According to DFT-PBE, a (101)-oriented surface of tetragonal RuCuAl4 (space group P4/mmm, tetragonal) (d_slab = 10.0 Å) has a vacuum work function of 4.32 eV.
At the DFT-PBE level, a sheet of SnSeS (remark: doubtful) shows a VBM depth below vacuum of 6.33 eV.
According to hybrid DFT (HSE06), a sheet of MoSeTe (space group Pm) (2 layers) has a computed energy band gap of 1.52 eV.
At the DFT-PBEsol level, the (10-10) surface of hexagonal diamond Sn (space group P63/mmc) (11.9 Å film, hydrogen-capped) shows a VBM depth below vacuum of 4.42 eV.
At the hybrid DFT (HSE06) level, a slab cut parallel to the (10-10) plane of Sc2AlN3 (film thickness ~8 Å, {211}-oriented with respect to the parent cubic axes, Y in place of the outermost Sc) shows a VBM depth below vacuum of 3.53 eV.
At the PET-OMAD-S (machine-learned potential) level, an atomically thin sheet of Tl5InI6 shows a formation energy of -0.63 eV per atom.
According to DFT (LDA), the (11-20) surface of RbScO2 (space group R-3m) (8.0 Å film) has an electron affinity χ of 1.36 eV.
According to DFT-PBEsol, a neutral Al vacancy defect in MoAlB MAB phase (30 atoms per supercell, pure elements as reference) has a defect formation enthalpy ΔHf of 1.44 eV.
At the DFT-PBE level, tetragonal CrTaO4 (space group I4_1md, tetragonal) shows a highest spin magnetic moment among all atomic sites of 3.005 μ_B.
According to DFT (LDA), a (100)-oriented surface of monoclinic Fe2GaAs (space group P2_1, monoclinic) (d_slab = 9.1 Å) (remark: doubtful) has a specific surface energy of 2.32 J m-2.
According to DFT-PBEsol, Fe3Ni2 (space group R-3m) has a near-Fermi-level density of states (DOS, window half-width ≈ 0.2 eV) of 1.149 states/eV per atom, a spin polarisation in the vicinity of the Fermi level of -69.77 % and a highest spin magnetic moment among all atomic sites of 2.667 μ_B. In experiments on Fe0.6Ni0.4 (alloy, Fm-3m), the ordered moment is 2.44 μB (polycrystal, for Fe, 298 K, disordered, neutron scattering).
At the DFT-PBEsol level, the (010) surface of LiInF4 (space group Pbcn) (17.6 Å film) shows an electron affinity χ of 6.15 eV.
At the PET-OMat-S (machine-learned potential) level, a (010)-oriented surface of orthorhombic ZrGa2 (space group Cmmm, orthorhombic) (d_slab = 6.5 Å) shows a specific surface energy of 1.18 J m-2.
According to HSE06@PBE, the (010) surface of Cd4SeTe3 (space group Cm) (4.6 Å film) has a computed energy band gap of 2.83 eV.
At the DFT (r2SCAN) level, orthorhombic GaIn4Sb5 (space group Imm2, orthorhombic) shows a formation energy of -0.23 eV per atom.
At the DFT (r2SCAN) level, O substituting for N (3-fold site) in Sr6GaN5 (space group P63/mcm) (1 in 10) shows a unit-cell edge length a of 6.655 Å, a c-axis length of 13.04 Å, an average distance from the dopant site to its nearest neighbor of 1.936 Å and a ΔV_atom/V_atom of 0.013 %.
According to PBE+D3(BJ), a Cl dopant on a S site in trigonal In2Ga2SSe3 (space group P3m1, trigonal) (substitution level 1/4) has a unit-cell edge length a of 3.886 Å, a c-axis length of 16.21 Å, an average distance from the dopant site to its 3 nearest neighbors of 2.637 Å and a ΔV_atom/V_atom of 1.516 %.
At the DFT-PBE level, a (11-20)-oriented surface of trigonal Ga3AlAs3Sb (space group P3m1, trigonal) (d_slab = 6.2 Å) shows a computed direct gap Eg,dir of 0.644 eV.
At the vdW-DF level, rhombohedral InGaS2 (space group R3m, rhombohedral) shows a lowest optical phonon frequency at Γ (imaginary shown as negative) of 53.32 cm^-1.
According to PBEsol+D3(BJ), a neutral O vacancy defect in α-cristobalite SiO2 (space group P4_12_12, tetragonal) (supercell of 24 atoms) has a computed maximum bandgap in the neighbourhood of the Fermi energy of 5.485 eV and a computed E_gap (HOMO-LUMO) of 5.485 eV. When undoped SiO2 (quartz, P3121) is measured, the band gap is 9.0 eV (approximate).
At the rev-vdW-DF2 level, a (010)-oriented surface of orthorhombic TaNbN2 (space group Pmc2_1, orthorhombic) (d_slab = 17.2 Å) shows a computed energy band gap of 0.00 eV.
According to PBE+rVV10L, a (100)-oriented surface of orthorhombic TaNbO5 (space group Pmn2_1, orthorhombic) (d_slab = 3.9 Å) (remark: doubtful: it includes the strain energy of another functional's geometry) has a specific surface energy of 0.65 J m-2.
According to DFT-PBEsol, a (110)-oriented surface of cubic PdFe3 (space group Fm-3m, cubic) (d_slab = 6.2 Å) has a specific surface energy of 2.19 J m-2.
At the DFT (r2SCAN) level, a (001)-oriented surface of rutile-type CrO2 (d_slab = 5.8 Å) shows a highest spin magnetic moment among all atomic sites of 2.767 μ_B.
According to PBE+D3(BJ), a sheet of Nb2CS2 (space group R-3m) (2 layers) has a computed energy band gap of 0.00 eV. Experimentally, bulk Nb2CS2 (MXene) has a band gap of 0 eV (a metal, no gap).
According to DFT-PBE, a neutral Zn vacancy defect in rhombohedral ZnSnS3 (space group R3c, rhombohedral) (supercell of 30 atoms) has a computed E_gap (HOMO-LUMO) of 0.000 eV.
According to PET-MAD-S 1.6 (machine-learned potential), hexagonal BaAlSi (space group P-6m2, hexagonal) has a volume of 27.7 A^3/atom.
According to PBEsol+D3(BJ), a (11-20)-oriented surface of rhombohedral In5P3As2 (space group R3m, rhombohedral) (d_slab = 8.4 Å) has a computed energy band gap of 1.23 eV. In experiments on In5P3As2 (alloy, F-43m), the band gap is 0.93 eV (film, 4 K, photoluminescence).
According to revPBE+D3(BJ), a (11-20)-oriented surface of hexagonal Ca3SSe2 (space group P-6m2, hexagonal) (d_slab = 8.2 Å) has a VBM depth below vacuum of 4.77 eV.
At the PET-OMat-S (machine-learned potential) level, orthorhombic HfPtSi (space group Pnma, orthorhombic) shows a volume of 16.2 A^3/atom. Experiment gives it a volume of 15.91 Å³/atom (diffraction).
At the HSE06@PBE level, the (110) surface of K2NaAlF6 (space group Fm-3m) (8.6 Å film) shows a VBM depth below vacuum of 9.29 eV.
According to PET-OMat-S (machine-learned potential), a neutral Zr vacancy in rock-salt ZrN (space group Fm-3m) (32-atom cell, Zr-rich) has a defect formation enthalpy ΔHf of 3.02 eV.